r2SCAN run on orthorhombic Ag3PS4 (space group Pmn21), C atom occupying a P lattice site, substituted fraction x = 1/4 finished: unit-cell edge length a = 7.499 Å, b-axis lattice constant = 6.844 Å, c-axis lattice parameter = 6.491 Å, mean dopant–neighbour distance over the 4 closest atoms = 1.845 Å, relative change in volume per atom = -3.006 %
HSE06 run on monoclinic Sn5Co2Lu2La2 (space group Cm) finished: E_form = -0.51 eV/atom
r2SCAN0 run on tetragonal CuBS2 (space group I-42d), Al atom occupying a B lattice site, substituted fraction x = 1/10 finished: calculated largest energy gap near the Fermi level = 3.729 eV, calculated occupied-unoccupied gap = 3.729 eV [experiment: CuBS2 (I-42d): optical gap = 3.61 eV (at an unstated temperature, by diffuse reflectance, on a powder)]
r2SCAN+rVV10 run on rhombohedral Bi2Te3 (space group R-3m), Ta substituting for Bi, 1 in 14 (remark: doubtful) finished: energy of substitution = 0.98 eV
LDA run on monoclinic K3BP2 (space group C2/c), (110) facet, 12.3 Å thick finished: ionization energy = 3.02 eV
HSE06 run on FeB-type TiSi (space group Pnma), (110) surface, 6.3 Å film finished: electron work function = 3.95 eV
HSE06 run on trigonal AlGa5P2As4 (space group P3m1), neutral P vacancy (site 1 of 2), 36-atom supercell, referenced to the pure elements (remark: doubtful: it includes the strain energy of another functional's geometry) finished: energy of formation = 3.97 eV
r2SCAN run on monoclinic ZrY2CaP4 (space group P2/m), neutral Y vacancy (site 1 of 2), supercell of 32 atoms finished: average nearest-neighbor outward relaxation at the defect site = 0.093 Å, displacement d_max of the most displaced host atom = 0.121 Å
HSE06 run on rhombohedral Sn4SO7 (space group R3) finished: median optical excitation energy = 8.211 eV
PBEsol run on PbCuY, (10-10)-oriented film, approximately 8 Å thick finished: DOS near EF (about ±0.2 eV) = 0.602 states/eV per atom
PBEsol run on cubic AgBC4N4 (space group P-43m), Zn atom occupying a N lattice site, substituted fraction x = 1/16 finished: net spin magnetic moment per cell = 1 μ_B, largest on-site spin moment = 0.665 μ_B
HISS run on orthorhombic PtRhCa6 (space group Amm2), neutral Ca vacancy (site 2 of 4), supercell of 24 atoms finished: DOS near EF (about ±0.4 eV) = 0.468 states/eV per atom